At the the RPA on the volume (on PBEsol's orbitals) level, O3-ScNaO2 shows a V0 (RPA) of 11.76 Å³ per atom. Experimentally, ScNaO2 (R-3m) has a volume of 11.77 Å³/atom (diffraction).
According to r2SCAN, CuRuO4 (Cmmm) has a compression modulus of 205 GPa.
According to r2SCAN+DMFT at 600 K with a fixed double counting, paramagnetic, FeAl (iron monoaluminide) (P4/mmm) has a DMFT bandgap Eg in the PM phase of 0.0 eV. Experimentally, FeAl (Pm-3m) has a band gap of 0 eV (metallic, no gap).
At the HSEsol level, V2HfO6 (Pbcn) (remark: the magnetic order is undecided) shows a maximum local magnetic moment of 0.75 μ_B, a spontaneous magnetization of 0.26 T and an E(lowest non-FM order) − E(FM) of 0.0 meV per magnetic atom.
According to r2SCAN, AgMn2Ti3 (P4/mmm) has a mass density of 6.92 g/cm^3, an energy above the convex hull of competing phases of 21 meV per atom, a cohesive energy (E_coh) of 3.98 eV atom⁻¹ and a density of states at the Fermi level of 0.55 per eV per atom.
At the GW (G₀W₀@r2SCAN) level, Cs4AsH (C2/c) shows a theoretical electronic band gap of 0.91 eV.
At the r2SCAN level, chondrodite Mg5Si2O8F2 shows a mass density of 3.21 g/cm^3, an energy above the convex hull of competing phases of -3 meV per atom and a cohesive energy (E_coh) of 5.72 eV atom⁻¹. Experiment gives it a density of 3.136 g/cm³ (chondrodite, 298 K, X-ray diffraction).
According to r2SCAN, Au4Hf (I4/m) has a mass density of 18.01 g/cm^3, a cohesive energy (E_coh) of 4.43 eV atom⁻¹ and a density of states at the Fermi level of 0.231 per eV per atom.
According to RPBE against the same mixture relaxed again, K5Te3 (I4/m) (compare: mixture) has a RPBE reaction energy for formation from the competing phases of 37 meV per atom.
According to r2SCAN, Ni4Ti3As4 (Pm) has a mass density of 7.07 g/cm^3, an energy above the convex hull of competing phases of -30 meV per atom, a cohesive energy (E_coh) of 4.77 eV atom⁻¹ and a density of states at the Fermi level of 0.21 per eV per atom.
At the r2SCAN+U level, Cu11O26As6 (P-1) (remark: the magnetic order is undecided) shows a maximum local magnetic moment of 0.73 μ_B, a spontaneous magnetization of 0.12 T and an E(lowest non-FM order) − E(FM) of -10 meV per magnetic atom.
According to the RPA on the bulk modulus (on r2SCAN's orbitals), SnZrCu2 (P6_3/mmc) has a RPA bulk modulus of 125.7 GPa.
According to r2SCAN+rVV10, AgIn3Sb2Te2 (P-4m2) has a mass density of 5.79 g/cm^3, an energy above the convex hull of competing phases of 12 meV per atom and a cohesive energy (E_coh) of 2.97 eV atom⁻¹.
At the the RPA on formation and cohesion (on r2SCAN's orbitals) level, anatase titanium(IV) oxide (remark: from hcp Ti) shows an E_f (RPA) of -3.19 eV atom⁻¹. In the lab, it shows a formation enthalpy of -939.7 kJ/mol (anatase, 298 K).
According to r2SCAN, a Mn2Fe3CrP6O24(10-1) slab (P1) has a surface formation energy of 0.66 J m⁻².
According to PBEsol+DMFT at 600 K, 413 MAX phase Ti4AlN3 has a relative DMFT spectral weight of the magnetic ions at the poorer gap edge (taken as 0 for no gap or a gap set by a wide band) of 0.00 %.